DFT results

Sn3S4Se2 (space group C2/m), nanosheet, 1 layer; r²SCAN+D3(BJ); formation energy: -0.46 eV per atom
SrAg2GeS4 (space group I222), Na_{Ag}, 1 in 8; PBEsol; substitution energy: -1.59 eV
HfTiB4 (space group I-4m2); SevenNet-0+D3(BJ) (machine-learned potential); formation energy: -1.07 eV per atom
Pd3Cu2Sb (space group P2/m); HSE06; volume: 14.9 Å³ per atom
MnNi3Te4 (space group P-43m); MS1 (remark: not the ground state; doubtful: it includes the strain energy of another functional's geometry); formation energy: -0.16 eV per atom
SrS3 (strontium trisulfide) (space group P-421m), (100)-oriented surface, 13.3 Å film; mBEEF; computed smallest direct gap: 1.931 eV
CsRb2IrO4 (space group I-4m2), N_{O}, 1 in 16; SevenNet-0 (machine-learned potential); substitution energy: 3.42 eV
W2S3Se (space group P2/m); r²SCAN+D3(BJ); shear modulus (Hill average): 42.91 GPa; Young's modulus (Hill average): 104.0 GPa; Poisson's ratio (Hill average): 0.212
Tl2AlF5 (space group Cmcm), Cd_{Tl}, 1 in 8; r2SCAN; net spin moment of the cell: 1 μB; largest spin moment on one atom: 0.248 μB
LaAuAgGe2 (space group I-4m2); PBEsol; bulk modulus: 100 GPa
(010) FeSbSe surface (space group P21/c), 9.0 Å film; HISS; electron affinity: 4.38 eV
Zr4Zn2ON (space group Amm2); optPBE-vdW; formation energy: -1.29 eV per atom
BaCuP2O7 (space group P-1), Lu_{Ba}, 1 in 4; r2SCAN (remark: doubtful); net spin moment of the cell: 3 μB
Zr2TiCu, (110)-oriented film, about 11 Å thick, with Mn for the outermost Cu; optB88-vdW (remark: doubtful); density of states within about 0.2 eV of the Fermi level: 1.222 states/eV per atom
(100) BaH2TeO2F4 surface (space group Pmn21), 4.1 Å film; r²SCAN+D3(BJ)-ATM; computed band gap: 5.62 eV [experimental value: bulk BaH2TeO2F4 (Pmn21): optical gap 5.9 eV]
CsBrF6 (space group R-3m), (11-20) surface, 14.4 Å film; r²SCAN-L; computed smallest direct gap: 3.523 eV